Simulation summary

Formula  Space group  System  Method  Remark  Result  observed
tetragonal Bi2O2Se  I4/mmm  +1% equibiaxial strain in (100)  hybrid DFT (HSE06)  -  lowest optical-branch frequency at the BZ center (negative for an imaginary mode) -29.17 1/cm  -
monoclinic ScGe2InSeS4  Cm  -  evGW0@r2SCAN  -  calculated electronic band gap 0.64 eV  -
Sn2As2Te5  P-3m1  +2% biaxial strain in the (0001) plane, other dimensions held  mTASK  -  calculated Eg (direct) 0.310 eV  -
trigonal W2V2SSe7  P3m1  -  r2SCAN+rVV10  -  volume per atom 20.2 Å^3/atom  -
monoclinic Zr2CoNi  P21/m  under 12 GPa pressure  EAM (force field)  doubtful: it relaxed to a cell whose proportions differ from the given one's by over 8%  lowest optical-branch frequency at the BZ center (negative for an imaginary mode) 55.02 1/cm  -
InF3  R-3c  -  DFT (PBEsol)  -  elastic stiffness c44 36.03 GPa; highest phonon frequency at q = 0 for the cell used in the calculation 585.0 1/cm; longitudinal wave velocity of the polycrystalline aggregate 3.051 km/s; transverse sound velocity vt of the polycrystalline aggregate 2.089 km/s; ΘD (elastic) 273.3 K  -
monoclinic Ag2ZnGeSe2Te2  C2  -  DFT (LDA)  -  polycrystalline shear modulus in the Voigt-Reuss-Hill approximation 17.39 GPa; isotropic Young's modulus in the Voigt–Reuss–Hill (VRH) scheme 47.35 GPa; Voigt-Reuss-Hill Poisson ratio ν_VRH 0.362; longitudinal wave velocity of the polycrystalline aggregate 3.640 km/s; transverse sound velocity vt of the polycrystalline aggregate 1.694 km/s; ΘD (elastic) 191.1 K  -
orthorhombic TiNi5  Cmmm  -  hybrid DFT (HSE06)  -  lowest optical-branch frequency at the BZ center (negative for an imaginary mode) 175.2 1/cm  -
monoclinic ZnGe4O9  C2  -  DFT (PBEsol)  -  electron effective mass 0.27 m_e  -
trigonal InAl2As2Bi  P3m1  -  DFT (PBEsol)  without LO-TO splitting  highest optical phonon frequency at Γ 349 1/cm  -
alpha-GeTe  R3m  +2.25% shear strain between [0001] and [1-100]  hybrid DFT (HSE06)  doubtful: the differences between the cells may be largely numerical noise or rounding; without LO-TO splitting  highest optical phonon frequency at Γ 157 1/cm  unstrained GeTe (rhombohedral, R3m): highest zone-centre phonon = 122 cm⁻¹ (A1 mode, Raman)
BaV2PdO8  P-3  +2% biaxial strain in the (11-20) plane, other dimensions held  DFT (r2SCAN)  without LO-TO splitting  highest optical phonon frequency at Γ 938 1/cm  -
InGa2Al3Sb6  P3m1  +1% biaxial strain in the (11-20) plane  DFT (r2SCAN)  -  strain along the (11-20) plane normal -0.561 %  -
tetradymite-type Hf2PTe2  R-3m  -  BEEF-vdW  -  volume per atom 25.6 Å^3/atom  -
orthorhombic Al4PAs3  Pmm2  -  PET-MAD-S 1.6 (machine-learned potential)  -  polycrystalline shear modulus in the Voigt-Reuss-Hill approximation 41.85 GPa; isotropic Young's modulus in the Voigt–Reuss–Hill (VRH) scheme 104.8 GPa; Voigt-Reuss-Hill Poisson ratio ν_VRH 0.252; empirically estimated Vickers hardness 6.320 GPa; longitudinal wave velocity of the polycrystalline aggregate 6.108 km/s; transverse sound velocity vt of the polycrystalline aggregate 3.517 km/s  -
ScCuS2  R-3m  -  DFT (r2SCAN)  -  static dielectric constant κ 12.0  -
CuInI4  I-4  -  PET-OMat-S+D3(BJ) (machine-learned potential)  -  bulk elastic modulus 14 GPa  -
hexagonal BaNi3Cu2  P6/mmm  -  DFT (PBEsol)  -  formation energy 0.04 eV/atom  -
cubic NbVMn2  Fm-3m  -  DFT (r2SCAN)  -  Voigt-Reuss-Hill Poisson ratio ν_VRH 0.297; longitudinal wave velocity of the polycrystalline aggregate 6.954 km/s; transverse sound velocity vt of the polycrystalline aggregate 3.738 km/s; ΘD (elastic) 529.2 K  -
hexagonal Zr4B2SbS  P-6m2  -  DFT (r2SCAN)  doubtful  phonon resistivity ρph perpendicular to c at T = 300 K 25.31 μΩ-cm; phonon-limited resistivity along the c axis at 300 K 117.5 μΩ-cm; electron mean free path at 300 K 6.837 nm  -
monoclinic Y2SeS2  C2/m  -  DFT (LDA)  -  hole effective mass (harmonic mean over directions) 0.504 m_e  -
cubic BaRuIn3  Pm-3m  -  SOGGA  -  calculated electronic band gap 0.00 eV  -
Mo2Al  Cmcm  -  hybrid DFT (HSE06)  -  formation energy -0.14 eV/atom  -
tetragonal NiPt  P4/mmm  with the lattice vectors of RuPt  DFT (PBEsol)  -  net magnetization 0.57 Bohr magnetons per atom  unstrained Ni0.5Pt0.5 (alloy, Fm-3m): saturation moment per atom = 0.22 μB (average moment per atom)